Crystal & Space group & System & Theory & Remark & Result & experiment \\
\hline
EtCpH adsorbed on the Co(0001) surface & - & EtCpH: 1-ethylcyclopentadiene & detailed balance with unit sticking on optB88-vdW//rev-vdW-DF2 & the same calculation in rev-vdW-DF2 missed its lab check on binding energies & log10 of the desorption rate constant in s⁻¹ (200 °C) 1.0; log10 of the desorption rate constant in s⁻¹ (300 °C) 4.0; log10 of the desorption rate constant in s⁻¹ (400 °C) 6.1 & - \\
CF$_{4}$ on the siloxane-terminated α-quartz SiO$_{2}$(0001) surface & - & coverage 0.70 per nm², intact & r²SCAN+rVV10 & - & deformation energy of the surface 0.00 eV; deformation energy of the adsorbate 0.00 eV; interaction energy of the deformed adsorbate and surface -0.21 eV; nonlocal dispersion term of the adsorption energy -0.14 eV; zero-point energy change on adsorption 0.01 eV; highest harmonic wavenumber of the adsorbate 1236 cm-1 & - \\
amorphous InGaZnO$_{4}$ generated with a cooling rate of 270 K/ps & - & O atom (bonded to 1 In and 2 Ga; 3.85 Å from the defect) at interstitial H (charge -1; as H on metal; nearest metals In at 1.7 Å, Zn at 3.0 Å, Ga at 3.2 Å, Zn at 3.4 Å and Zn at 3.5 Å) & r2SCAN meta-GGA & such values missed their lab check; a learned potential made the glass; usually not the lowest form at this charge & quadrupole coupling C_Q of ¹⁷O 5.37 MHz; field-gradient asymmetry η 0.41 & - \\
L12 Al3Li(111) under a thin melt-quenched Al2O3 layer & - & layer of 50 atoms per nm², mean of 2 samples, 111 Å² surface cell & r2SCAN meta-GGA & a learned potential made the layer & mean Al-Al bond length between added atoms and the substrate 2.64 Å; mean Al-O bond length between added atoms and the substrate 1.86 Å; mean Li-Al bond length between added atoms and the substrate 2.88 Å; mean Li-O bond length between added atoms and the substrate 1.94 Å & - \\
β-Si3N4 & P63/m & interstitial C, net spin 1 μB at charge -1 and 0 μB at charge -2, in a metastable form at charge -1 & HISS & other motions may carry the capture; such barriers missed their lab check, and real ones can be far lower & Marcus capture barrier (electron capture at charge -1) 0.43 eV & - \\
wurtzite-type Al$_{0.75}$Sc$_{0.25}$N substituted with zinc on 12.5% of the cation sites and compensating nitrogen vacancies on 4.17% of the nitrogen sites & - & stress-free, one quasi-random Al30Sc12Zn6N46 cell & HSE06 hybrid DFT & the same calculation in r2SCAN+rVV10 missed its lab check & optical permittivity perpendicular to c 4.78; optical permittivity along c 5.01 & - \\
one Nb atom on free-standing monolayer graphene with a pore from four removed atoms (one C and its three nearest neighbours) edged by 6 atoms each bearing one H & - & - & HSE06+rVV10 on r²SCAN+rVV10 geometries & not checked against measurements; leaving the opening costs more; a lower state that displaces an atom of the sheet isn't counted & barrier to pass through the sheet from its deepest site 0.27 eV & - \\
amorphous In-Ga-Zn oxide (In:Ga:Zn = 2:2:1) & - & 28 Ga atoms, defect-free, quenched sample 6 & r2SCAN meta-GGA & not checked against measurements; a learned potential made the glass & mean initial-state Ga 1s binding-energy shift (of the 19 bonded to 4 O, relative to the mean of all) 0.00 eV; mean initial-state Ga 1s binding-energy shift (of the 9 bonded to 5 O, relative to the mean of all) 0.00 eV & - \\
surface-bound atomic carbon on molybdenum (110) & - & 1.8 C atoms/nm², most stable site & rev-vdW-DF2 & - & largest displacement of a host atom 0.11 Å; strain energy of the host lattice 0.19 eV & - \\
adsorbed WCl$_{5}$ on Si-terminated tetragonal WSi$_{2}$(112) & - & - & RPBE//rev-vdW-DF2 & the same calculation in rev-vdW-DF2 missed its lab check & adsorption energy (negative if bound) -1.32 eV; formation energy (against W(s), HCl(g) and H2(g)) -1.85 eV & - \\
Al-terminated θ-CuAl2(110) under a thin melt-quenched SiO2 layer & - & layer of 39 atoms per nm², mean of 2 samples, cut with its top layer 1.35 Å above the next (Al) layer, termination variant 1, 163 Å² surface cell & r2SCAN meta-GGA & not checked against measurements; a learned potential made the layer & fraction of reflected electrons that keep their in-plane wavevector 0.35; fraction of electrons reflected into another band 0.45 & - \\
F on O's site in amorphous In-Ga-Zn oxide (In:Ga:Zn = 3:2:1) & - & at an O site originally bonded to Ga at 1.88 Å, Ga at 1.89 Å, In at 2.25 Å, In at 2.29 Å & r2SCAN meta-GGA & a learned potential made the glass; not checked against measurements; one site in one model & reaction energy of filling the O vacancy (negative if favourable) (from ½F2, charge 0 when empty and +1 when filled, Fermi level at the conduction band minimum) -4.60 eV; reaction energy of filling the O vacancy (negative if favourable) (from ½F2, charge +2 when empty and +1 when filled, Fermi level at the conduction band minimum) -4.68 eV & - \\
WZ AlN(0001) between Mo-terminated MoN(0001) plates with no voltage across them & - & 8 cation planes thick, NiAs-type MoN strained to fit the film, abrupt single-domain model & LDA on r²SCAN+rVV10 geometries & the same calculation in r2SCAN+rVV10 missed its lab check; includes any change in the interface's bonding & change in the electron barrier on polarization switching (pointing away from the electrode minus toward it) -0.62 eV & - \\
amorphous ternary oxide containing indium and zinc in a mole ratio of 1 to 1 & - & O atom (bonded to 3 In and 1 Zn; 3.79 Å from the defect) at interstitial H (charge +1; as a hydroxyl; nearest metals Zn at 2.4 Å, In at 2.5 Å, Zn at 2.6 Å, In at 2.6 Å and In at 2.7 Å) & r2SCAN meta-GGA & such values missed their lab check; a learned potential made the glass & quadrupole coupling C_Q of ¹⁷O 2.11 MHz; field-gradient asymmetry η 0.81 & - \\
Si$_{2}$H$_{6}$/CoSi$_{2}$(111), clean surface, Si-Co-Si trilayer termination & - & coverage 0.91 per nm², intact & r²SCAN+rVV10 & at best metastable, as a reacted form is lower in r2SCAN+rVV10 & work function change on adsorption -0.04 eV & - \\
CrB-type SrGe & - & axes c < a < b & RPBE & - & lattice constant a 4.894 Å; lattice constant b 11.674 Å; lattice constant c 4.268 Å & a = 4.808, b = 11.36, c = 4.169 Å (diffraction, on the paper's own axes) \\
gas-phase reaction IrCp(vtms)(CO) → IrCp(CO) + SiMe3(vinyl) & - & vtms: vinyltrimethylsilane & ωB97M(2)//PBE0-D3(BJ) & not checked against measurements; a ground state's spin is unsure & bond dissociation enthalpy at 298 K 280.6 kJ/mol & - \\
w-GaN:B with B at 20.8% of cation sites & - & stress-free, one quasi-random Ga38B10N48 cell, single domain & DFT (PBEsol) & not checked against measurements & piezoelectric constant e31 -0.51 C/m²; piezoelectric constant e15 -0.27 C/m²; piezoelectric constant e31,f of a clamped film -0.47 C/m² & - \\
ordered Hf$_{0.5}$Zr$_{0.5}$O$_{2}$ & Pc & copper replacing hafnium (CuHf), polar orthorhombic phase, Hf and Zr in alternate (001) planes, charge +2, spin 3/2, about C1 symmetry, nucleus: O with 2 Zr at 2.09 Å, 1 O at 2.19 Å and 1 Hf at 2.65 Å, 3.56 Å from the atom with the most spin & HSE06 hybrid DFT & a lower, rearranged state exists & principal ¹⁷O hyperfine value (smallest in size) 18.2 MHz; principal ¹⁷O hyperfine value (middle in size) 18.8 MHz; principal ¹⁷O hyperfine value (largest in size) -81.5 MHz; core-polarization part of the isotropic ¹⁷O hyperfine coupling 28.8 MHz & - \\
bare Ru(0001) & - & band of the wag of NH2 bonded to N and Ru (one mode per cell) at the reacting site after the step N2H4 → NHNH2* + H* (N2H4 dissociates at a bond to H), 1.0 nm² cell & r²SCAN+rVV10 & not checked against measurements; the product may have lower forms & infrared intensity (per cell, field normal to the surface) 22 km/mol & - \\
antipolar orthorhombic (Pbca) HfO$_{2}$ doped with 3.12 cat.% Ba, charge-compensated by oxygen vacancies on 1.56% of the O sites & - & clamped to the polar phase's (111) plane at -1% biaxial strain, in its own lowest orientation, one quasi-random Hf31BaO63 cell & DFT-LDA & not checked against measurements & shortest edge of the pseudocubic cell 4.944 Å; middle edge of the pseudocubic cell 5.016 Å; longest edge of the pseudocubic cell 5.180 Å & - \\
RhSi & Pnma & titanium replacing rhodium (TiRh) & RPBE + defect scattering theory & not checked against measurements; only the initial slope, as a whole at.% may add far less & residual resistivity in the dilute limit (averaged over directions) 263 μΩ cm per at.% & - \\
pseudomorphic Ta on monolayer MoS2 & - & 1 monolayer & r²SCAN+rVV10 & - & work function 4.74 eV; shortest distance from the first layer to substrate S 2.38 Å; Bader charge per atom of the first layer 0.78 e; magnitude of the top layer's Hirshfeld spin moment per atom 0.00 μB; top layer's d-band centre relative to the Fermi level 0.62 eV & - \\
elementary step CHCHCHC* → C$_{2}$H$_{2}$* + CHC* on RhAl(110) with mixed Al/Rh termination & - & - & harmonic transition-state theory on optB88-vdW//rev-vdW-DF2 & the same calculation in rev-vdW-DF2 missed its lab check on barriers; a much lower path may exist & log10 of the forward rate constant in s⁻¹ (200 °C) -1.5; log10 of the forward rate constant in s⁻¹ (300 °C) 1.1; log10 of the forward rate constant in s⁻¹ (400 °C) 2.9; log10 of the backward rate constant in s⁻¹ (300 °C, per site at unit coverages) 0.1 & - \\
wet-etch step in which aqueous HF$_{2}$⁻ breaks the Si-O bond of the SiO$_{2}$ cluster model Si(OH)F$_{2}$-OSiH$_{3}$ & - & no further explicit waters, etchant at 1 mol/L, associative path & ωB97M-V/C-PCM//B3LYP-D4 & this method missed its lab check; with so few waters the separated reactants lie too high, so the etchant seems too reactive & Gibbs energy barrier at 25 °C (largest rise from the reactants or any minimum reached first) 47.5 kJ/mol; log10 of the Eyring rate per bond in s⁻¹ (25 °C, 1 mol/L of etchant) 4.5 & - \\
4H-SiC & P63mc & Mg on Si's site, on the 2a site with 4 C neighbours at a mean 1.88 Å & r²SCAN with HSE06 band edges + a polaron self-interaction correction & a lower state may be missing; may be too deep; the host's gap may be too narrow & transition level above valence band (-1/-2) 1.28 eV; transition level below conduction band (-1/-2) 1.86 eV & - \\
Pb_Se defect in a free-standing 2H-WSe$_{2}$ monolayer & - & - & HSE06 hybrid DFT & such values missed their lab check & transition level above valence band (+1/0) 0.29 eV; transition level below conduction band (+1/0) 1.78 eV; transition level relative to the vacuum level (+1/0) -5.18 eV; transition level above valence band (0/-1) 1.40 eV; transition level below conduction band (0/-1) 0.68 eV; transition level relative to the vacuum level (0/-1) -4.07 eV & - \\
isolated slab with 8 metal-atom layers built from bulk ferroelectric Pca21 HfO$_{2}$ in the (101) orientation & - & polar axis c, with 3 H2O taken up on each face and 1 × (H⁺ taken off on the positive face and H⁺ added on the negative face) per 36 Å² cell & PBEsol on r²SCAN+rVV10 geometries & not checked against measurements; some molecules are loosely bound and turn easily; sensitive to the arrangement of H & vacuum level at the polarization's positive face minus that at its negative face 0.89 eV & - \\
gaseous ZrCl4(OMe2) & - & name: tetrachloro(dimethyl ether)zirconium & PBE0-D3(BJ)//ωB97X-D3(BJ) & not checked against measurements & vertical ionization energy 10.52 eV; adiabatic ionization energy 9.62 eV; vertical electron affinity 0.84 eV; adiabatic electron affinity 1.25 eV; anion vertical detachment energy 1.61 eV & - \\
Cu(OH)⁻ formation through loss of neutral OH in DEA to gaseous Cu(OH)$_{2}$ & - & - & CCSD(T)//ωB97X-D3(BJ) & not checked against measurements & thermochemical threshold energy at 0 K 1.98 eV & - \\
ordered In$_{0.75}$Al$_{0.25}$As & P-43m & silicon in an interstitial position (Si$_{i}$), an ordered alloy & r²SCAN+rVV10 with HSE06 band edges & a lower state may be missing; spin-orbit coupling matters here, and is left out & transition level above valence band (+2/0) 0.96 eV; transition level below conduction band (+2/0) 0.08 eV & - \\
perovskite BaTiO3 with 3 Ca for Ba in 8 formula units & - & one quasi-random cell, stress-free, space group Pmm2, pseudocubic axes a ≤ b ≤ c, single domain at 0 K and fixed strain & DFT (PBEsol) & the same calculation in r2SCAN+rVV10 missed its lab check; the perovskite cell's tilts and polarity may come from its cation order; the cell is polar, so this may be a frozen ferroelectric's response & permittivity between fields of ±1 MV/cm (along a) 131; polarization induced by 1 MV/cm (along a) 11.53 μC/cm²; energy density stored at 1 MV/cm (along a) 5.13 J/cm³ & - \\